Calculated properties

Formula & Space group & System & experiment & Method & Remark & Volume [Å³/atom] \\
\hline
rhombohedral Mg₂GaAl₃O₈ & R3m, rhombohedral & - & - & DFT-PBEsol & - & 10 \\
Zn6Hg2S6TeSe & Imm2 & -1.6% biaxial strain in the (001) plane & - & Stillinger-Weber (force field) & - & 22 \\
Ti₄AlN₃ MAX phase & - & - & volume = 11.33 Å³/atom (diffraction) & r2SCAN+D3(BJ) & - & 11 \\
Ga2TeS & P-6m2 & P3m1 order with 0% unlike pairs & - & rev-vdW-DF2 & - & 26 \\
monoclinic C₁₈H₈N₄O₂ & C2/m, monoclinic & under 1 GPa pressure & C18H8N4O2 (C2/m) at ambient pressure: volume = 10.04 Å³/atom (296 K, diffraction) & rVV10 & - & 9 \\
tetragonal PtS & - & biaxially strained by -1.5% in the (001) plane & unstrained PtS (P42/mmc): volume = 18.36 Å³/atom (diffraction) & PET-OMAD-S (machine-learned potential) & - & 18 \\
Fe2Ni & P-3m1 & - & - & HSE12 & doubtful & 12 \\
monoclinic NbNO₂F₆ & C2/m, monoclinic & - & - & rev-vdW-DF2 & - & 14 \\